Computed values

r²SCAN+rVV10 gives YAg2 (#139) a density of 8.08 g/cm^3, an energy above the lowest-energy combination of other phases of -41 meV/atom, an E_coh of 3.87 eV per atom and a DOS(EF) of 0.38 per eV per atom.

DFT-r2SCAN predicts that Tl3Sb (Fm-3m) has a volume of 30.7 A^3/atom.

r²SCAN, for the best-conducting or the mean polarisation gives Li5H3 (#164) a photon energy at which the interband ε2 reaches 1 for the best-conducting or the mean polarization of 5.05 eV and a lowest plasmon energy for the most conductive or the average polarisation of 2.77 eV.

linear response in r²SCAN predicts that Sr2NiCu (#194) has an electron-phonon coupling constant λ (r2SCAN) of 0.17.

DFT-r2SCAN gives NaLi4ReO6 (#5) an average effective mass of the heavier carrier of 4.45 m₀ and a heavier-to-lighter carrier mean effective mass ratio of 1.85.

a relaxation time of 10 fs in r²SCAN with spin-orbit coupling predicts that RbLi3TiSe4 (#215) (temperature: 600, doping: 21) has a maximum n-type power factor at 600 K (τ = 10 fs) of 21.7 μW/(cm K²) and a maximum p-type power factor at 600 K (τ = 10 fs) of 26.4 μW/(cm K²).

r²SCAN+D4 gives LiN3 (C2/m) an enthalpy of formation of -0.20 eV per atom. Experiment gives it a formation enthalpy of 10.8 kJ/mol (298 K).

DFT-r2SCAN gives SrP2 (P21/c) an electronic dielectric permittivity εel (r2SCAN meta-GGA) of 8.51.

DFT-r2SCAN gives ScNb3Ru4 (#229) a volume of 15.8 A^3/atom.

r²SCAN+rVV10 predicts that La4Ge4Br (#119) has an enthalpy of formation of -1.11 eV per atom.

DFT-r2SCAN gives Ruddlesden-Popper Ba2ZrO4 a net spin moment of 0.00 μ_B/atom.

PBEsol, harmonic predicts that LiCoNbSe4 (#160) has a PBEsol frequency of the lowest zone-center optical mode (imaginary given as negative) of 35 cm⁻¹, an ω_max(Γ) (PBEsol, no NAC) of 309 cm⁻¹, a PBEsol-calculated frequency of the lowest-lying cell-doubling phonon (negative for an unstable mode) of 15 cm⁻¹, a most negative phonon frequency (PBEsol, 0 if no imaginary modes) of 0 cm⁻¹, a maximum phonon frequency (PBEsol) of 311 cm⁻¹ and an average phonon frequency (PBEsol) of 185 cm⁻¹.

DFT-HSE06 predicts that NaZn2ScS4 (#31) has a calculated energy band gap of 3.69 eV.

DFT-r2SCAN predicts that Ca2PI (#166) has a calculated minimum direct band gap of 2.26 eV.

DFT-r2SCAN predicts that HfH (P42/mmc) has a bulk resistivity at room temperature of 22.1 micro-ohm cm.

DFT-PBEsol predicts that LiCoF4 (#65) has a volume of 10.2 A^3/atom. As measured, LiCoF4 (P21/c) has a volume of 10.61 Å³/atom (diffraction).